r2SCAN+D4 predicts that Ba₆Au₃SbAs₂ (No. 71) has a formation enthalpy of -1.11 eV/atom.
PBEsol predicts that Zr₂NiPt (No. 26) has a formation enthalpy of -0.77 eV/atom.
r2SCAN predicts that LuSc₃C₂F₄ (No. 8) (remark: doubtful: it relaxed to a cell whose proportions differ from the given one's by over 8%) has a formation enthalpy of -2.72 eV/atom.
PET-OMat-S (machine-learned potential) gives Ca₂Pd₆Si (No. 166) (remark: doubtful) a formation enthalpy of -0.75 eV/atom.
PBEsol predicts that KNbO₃ (No. 148) has a formation enthalpy of -2.60 eV/atom. Experimentally, KNbO3 (orthorhombic perovskite, Amm2) has a formation enthalpy of -1336 kJ/mol (powder, 298 K, oxide melt solution calorimetry with thermochemical cycle).
HSE06 predicts that BeZn₂CdSeTe₃ (No. 8) has a formation enthalpy of -0.59 eV/atom.
vdW-DF3-opt2 predicts that RhPt₂Zn₃ (No. 123) (remark: doubtful: it includes the strain energy of another functional's geometry) has a formation enthalpy of -0.49 eV/atom.
PBEsol predicts that Ta₅TiWCo₅ (No. 8) (remark: not the ground state) has a formation enthalpy of -0.13 eV/atom.
SOGGA gives IrRuRh4Ni2Al8 (Imm2) (remark: doubtful: it includes the strain energy of another functional's geometry) a formation enthalpy of -0.90 eV/atom.
r2SCAN+rVV10 gives NaCdAs (No. 216) a formation enthalpy of -0.46 eV/atom.
r2SCAN+SOC predicts that Ti₂TaSi₆ (No. 21) has a formation enthalpy of -0.51 eV/atom.
OFR2 gives W₄Mo₃C₇ (No. 187) (remark: doubtful: it includes the strain energy of another functional's geometry) a formation enthalpy of -0.26 eV/atom.